AM05 run on SnO2 in Pmn2_1 (remark: doubtful: it relaxed to a cell whose proportions differ from the given one's by over 8%) finished: volume = 11.2 Å³/atom; vs measured: SnO2 (P42/mnm): volume = 11.92 Å³/atom (diffraction)
MACE-MPA-0 (machine-learned potential) run on YInO3 in Pnma, under +2.25% shear between [001] and [010] finished: energy relative to the unstrained cell = 0.994 meV/atom, shear stress = 1.060 GPa
sX-LDA run on Al2S3 in R-3 finished: calculated smallest direct gap = 2.865 eV; vs measured: Al2S3 (P61): band gap = 4.1 eV
DFT-PBEsol run on BaNiCu2 in R-3m finished: density of states within about 0.2 eV of the Fermi level = 0.558 states/eV per atom, mean Fermi velocity = 4.575 10⁵ m/s, shear modulus (Hill average) = 24.57 GPa, Young's modulus (Hill average) = 65.48 GPa, elastic constant C11 = 153.1 GPa, elastic constant C12 = 57.37 GPa
r2SCAN+rVV10 run on Sn6SiS6O2 in Imm2 finished: calculated band gap = 1.03 eV
DFT (LDA) run on CuAu5 in Cmmm (remark: doubtful: it includes the strain energy of another functional's geometry) finished: formation energy = 0.01 eV/atom
N12-SX run on α-GaN, uniaxial [1-100] strain of +2.4%, laterally clamped finished: calculated band gap = 3.24 eV; vs measured: unstrained GaN (P63mc): band gap = 3.39 eV (bulk)
DFT-HSE06 run on SrAl2S4 in I422, +0.8% (110) biaxial strain finished: calculated band gap = 4.95 eV
rev-vdW-DF2 run on LaZrC in Pmmn finished: density of states within about 0.2 eV of the Fermi level = 0.894 states/eV per atom
DFT-HSE06 run on orthorhombic perovskite MgGeO3 finished: volume = 9.1 Å³/atom; vs measured: MgGeO3 (C2/c): volume = 10.88 Å³/atom (293 K, diffraction)
DFT-HSE06 run on Ti6Si2C in P-62m finished: calculated band gap = 0.00 eV
DFT-HSE06 run on BaNi3 in R-3m finished: calculated band gap = 0.00 eV
r2SCAN+D3(BJ) run on PSeBr in R3m finished: volume = 23.9 Å³/atom
DFT-PBEsol run on BaPtTe6 in P-1 finished: formation energy = -0.39 eV/atom
SG4 run on HfGaAl in Imma finished: density of states within about 0.2 eV of the Fermi level = 0.322 states/eV per atom
PET-OMat-S (machine-learned potential) run on SnGe13 in I-4m2 finished: formation energy = 0.02 eV/atom
DFT-r2SCAN run on wurtzite BeO, +2% (10-10) biaxial strain finished: lowest optical phonon at the zone centre (negative if imaginary) = 329.8 cm⁻¹, mean lattice thermal conductivity at 300 K = 257.6 W/(m K), lattice thermal conductivity across the c axis at 300 K = 266.4 W/(m K), lattice thermal conductivity along the c axis at 300 K = 240.1 W/(m K), mean lattice thermal conductivity at 300 K with a single isotope of each element = 262.8 W/(m K); vs measured: unstrained BeO (P63mc): thermal conductivity = 250 W/(m K) (substrate), thermal conductivity = 209 W/(m K) (311 K); unstrained BeO (bromellite, P63mc): thermal conductivity = 370 W/(m K) (in the basal plane)
DFT-r2SCAN run on Na3Sr3AsSb2 in P-62m (remark: without LO-TO splitting) finished: highest zone-center phonon frequency = 202 cm-1
GW (G0W0@HSE06) run on Zn2HgSTe2 in Imm2, using the Cd2HgSTe2 cell parameters finished: calculated smallest direct gap = 0.968 eV
DFT-r2SCAN run on ScSbTe in P4/nmm, using the ScSbSe cell parameters finished: phonon-limited resistivity at 300 K = 15.0 μΩ cm
DFT-HSE06 run on TiRu in P4/mmm finished: density of states within about 0.4 eV of the Fermi level = 0.166 states/eV per atom
DFT-r2SCAN run on SrSnSSe in Pmm2 (remark: doubtful) finished: hole mass (harmonic mean over directions) = 0.141 m_e
DFT-HSE06 run on BaLa2Se3 in P-3m1, under +3.6% shear between [11-20] and [0001] (remark: without LO-TO splitting) finished: highest zone-center phonon frequency = 195 cm-1
DFT-HSE06 run on Sc2PBi in P6_3/mmc (remark: without LO-TO splitting) finished: highest zone-center phonon frequency = 293 cm-1
DFT-PBEsol run on NaAs3 in R-3m (remark: without LO-TO splitting) finished: highest zone-center phonon frequency = 344 cm-1
HSE06+D3(BJ) run on As4Se4I3Br in Cm finished: calculated band gap = 1.58 eV
DFT-PBEsol run on BaN3Cl in P2_1/m finished: volume = 18.7 Å³/atom
rigid-ion Morse (force field) run on Sr4SiGeO8 in F222 finished: volume = 16.2 Å³/atom
PET-MAD-S 1.6 (machine-learned potential) run on CsK3Zn2Se4 in Cm finished: formation energy = -1.24 eV/atom
r2SCAN+rVV10 run on Ag3P11 in Cm finished: calculated band gap = 0.91 eV
DFT-PBEsol run on Na3In3SeS5 in P31m finished: calculated smallest direct gap = 1.811 eV
HISS run on yuanjiangite (AuSn), uniaxial strain ε = +2% along [1-100] finished: volume = 22.8 Å³/atom; vs measured: unstrained AuSn (P63/mmc): volume = 22.35 Å³/atom (diffraction)